formula  symmetry  system  functional  remark  result  measured
PtAg3  No. 221  Re dopant on an Ag site (Re_Ag), on 1 of 24 sublattice sites  PET-OMAD-S (machine-learned potential)  -  substitution energy 1.8 eV  -
NiCu3Al2  No. 156  Si dopant on an Al site (Si_Al) (site 3 of 4), 6.25% Si doping  r2SCAN  -  lattice constant a 2.655 Å; lattice constant c 24.41 Å; mean distance from the doped site to its 12 nearest neighbours 2.663 Å; change in volume per atom -0.351 %  -
Ag2HgSnSe4  Pmn21  V substituting for Sn, 1 in 4  r2SCAN  -  net spin moment of the cell 0.998 μB; largest spin moment on one atom 1.220 μB  -
HfGeS  No. 129  (100) surface plane, 9.0 Å thick layer  HSE06  -  work function 4.5 eV  -
Pt5NiCu4  P4/mmm  (110) surface, 7.7 Å film  HSE12  -  density of states within about 0.2 eV of the Fermi level 0.233 states/eV per atom; spin polarisation near the Fermi level 6.84 %; largest spin moment on one atom 1.581 μB  -
AgGeAsO5  No. 15  neutral As antisite on the Ge site (As_Ge), 32 atoms per supercell  r2SCAN  -  mean outward shift of the defect site's first shell of neighbours 0.038 Å; largest shift of a host atom 0.051 Å  -
VAlO3  No. 11  -  sX-LDA  not the ground state  net moment 0.4 μB per atom  -
MgPb4S4Se  C2/m  -  TASK  -  hole mass (harmonic mean over directions) 0.257 m_e  -
Cd3SnSe4  No. 121  (100) surface plane, 15.6 Å thick layer  AM05  doubtful: the gap is so narrow that the bands may be crossed or inverted  calculated band gap 0.1 eV  -
Fe7Co2  No. 164  -  PBEsol+SOC  -  calculated band gap 0.0 eV  -
BeCdGe2As4  No. 82  In dopant on a Cd site (In_Cd), on 1 of 5 sublattice sites  HSE06  doubtful: it includes the strain energy of another functional's geometry  substitution energy 0.5 eV  -
caesium lead iodide  No. 63  neutral vacancy on the Pb sublattice (V_Pb), 30 atoms per supercell  r2SCAN  doubtful: the moment doesn't fit the electron count, so bands are partly filled on this k-mesh  net spin moment of the cell 1.03 μB; largest spin moment on one atom 0.263 μB  -
zirconium diselenide  No. 29  S dopant on a Se site (S_Se) (4-fold site), on 1 of 16 sublattice sites  HSE06@PBE  -  calculated widest gap near the Fermi level 1.514 eV; calculated gap between filled and empty levels 1.514 eV  undoped ZrSe2 (1T, P-3m1): band gap 1.2 eV
Ir12Cu12Al23Ga  No. 35  -  PBEsol  -  density of states within about 0.4 eV of the Fermi level 0.097 states/eV per atom  -
AgPd5Al9  No. 146  -  TM  -  density of states within about 0.4 eV of the Fermi level 0.228 states/eV per atom  -
Tl4InBr5  No. 87  (100) surface plane, 15.5 Å thick layer  HSE06  -  calculated band gap 2.7 eV  -
Ba3Sr3Ca  P63/m  (0001) surface, 6.9 Å film  r2SCAN+SOC  -  density of states within about 0.2 eV of the Fermi level 1.943 states/eV per atom  -
ZrIr2Si  Cmcm  (001) surface, 13.8 Å film  r2SCAN  -  calculated band gap 0.0 eV  -
LiAcSbH  No. 156  neutral vacancy on the H sublattice (V_H), 32 atoms per supercell  HSE06  -  calculated widest gap near the Fermi level 0.909 eV; calculated gap between filled and empty levels 0.342 eV; net spin moment of the cell 1 μB; largest spin moment on one atom 0.059 μB  -
Mg4AgGa5  No. 123  -  PBEsol  -  volume 18 Å³ per atom  -
Hf2TlC MAX phase  -  S dopant on a C site (S_C), 12.5% S doping  r2SCAN  -  density of states within about 0.4 eV of the Fermi level 0.282 states/eV per atom  -
YTe2  No. 129  -  PBEsol  -  density of states within about 0.2 eV of the Fermi level 0.189 states/eV per atom  -
InAl6P4As3  No. 160  neutral vacancy on the As sublattice (V_As) (site 3 of 3), relative to the pure elements, supercell of 42 atoms  PBEsol  doubtful: it relaxed to a cell whose proportions differ from the given one's by over 8%  defect formation energy 3.8 eV  -
ordered NbW0.5Mo0.5Se4  No. 1  neutral vacancy on the Nb sublattice (V_Nb) (site 1 of 2), relative to the pure elements, supercell of 24 atoms  HSE06  doubtful: it includes the strain energy of another functional's geometry  defect formation energy 5.5 eV  -
SrMgGe3  No. 63  (001) surface plane, 6.1 Å thick layer  HSE06  doubtful: it includes the strain energy of another functional's geometry  surface energy 0.7 J/m²  -
Rb2Co2NiS4  No. 69  neutral Ni antisite on the Co site (Ni_Co), relative to the pure elements, supercell of 36 atoms  r2SCAN+rVV10  -  defect formation energy -0.2 eV  -
Ti3Pd3Ge2Si  P-62m  (10-10) surface, 5.7 Å film  r2SCAN+D3(BJ)+SOC  -  calculated band gap 0.0 eV  -
TlNbOF4  No. 5  (100) surface plane, 4.6 Å thick layer  r2SCAN  -  surface energy 0.2 J/m²  -
Cu3SbTe4  No. 31  -  PET-MAD-S 1.6 (machine-learned potential)  -  shear modulus (Hill average) 14.43 GPa; Young's modulus (Hill average) 39.47 GPa; Poisson's ratio (Hill average) 0.367; longitudinal speed of sound in a polycrystal 3.364 km/s; transverse speed of sound in a polycrystal 1.540 km/s; elastic Debye temperature 170.0 K  -
AgCuIn2Se4  I-42m  (100) surface, 8.9 Å film  HSEsol  -  electron affinity 5.2 eV  -
FeAg2CuO4  P2/m  neutral Ag-on-Cu antisite, 32-atom cell  PBEsol  doubtful: the moment doesn't fit the electron count, so bands are partly filled on this k-mesh  density of states within about 0.4 eV of the Fermi level 0.484 states/eV per atom; spin polarisation near the Fermi level -42.14 %; net spin moment of the cell 4.77 μB; largest spin moment on one atom 1.389 μB  -
Ca2CuAl3  No. 194  (10-10) surface plane, 4.8 Å thick layer  PBEsol  -  calculated band gap 0.0 eV  -